With r²SCAN, we obtain for Fe8Co2Ga (C2/m) (remark: 34% if the elements aren't told apart) a fractional area of the dominant set of symmetry-equivalent faces on the Wulff polyhedron of 18 %.
Calculations on B1 YN with HSE yield a V/N of 14.6 Å³/atom. Experiment gives it a volume of 14.65 Å³/atom (diffraction).
With r²SCAN, we obtain for the (0001) surface plane of NbZn3Ga3 (R-3m) a work function φ of 4.14 eV.
Calculations on the (001) surface of RuAl4 (P-421c) with r²SCAN yield a surface energy of 1.55 J m-2.
With r²SCAN+rVV10, we obtain for In2Te3 (P-3m1) a bulk modulus of 30 GPa.
With DD-r²SCANH with spin-orbit coupling, we obtain for CuIn5S8 (F-43m) a calculated band gap Eg of 1.31 eV. Measurements on CuIn5S8 (alloy, Fd-3m) find a band gap of 1.28 eV (300 K, photoresponse edge of a surface barrier).
With r²SCAN+U+rVV10, we obtain for Ni3O(OH)4 (P-3m1) (remark: the magnetic order is undecided) a maximum on-site magnetic moment of 1.71 μ_B, a μ_0M_s of 0.00 T and a FM stabilisation energy against the most favourable competing order of -35 meV per magnetic atom.
With r²SCAN, we obtain for ZnMn2S4 (Fd-3m) a crystallographic density Dx of 3.90 g/cc, a decomposition energy ΔEd (compound minus competing phases) of 39 meV per atom, an E_coh per atom of 3.72 eV/atom and a DOS at the Fermi level of 0.43 per eV per atom.